We ran HSE06+D3 on Sb$_{2}$AsS$_{2}$ (C2/m, No. 12) (+1.5% equibiaxial strain in (001)) and found that its volume is 24.5 Å³ per atom. Experiment gives unstrained Sb2AsS2 (C2/m) a volume of 24.04 Å³/atom (diffraction).
When Ca2FeRu3Si2P2 (Ima2) is calculated with mBEEF, the density of states within about 0.4 eV of the Fermi level is 0.485 states/eV per atom.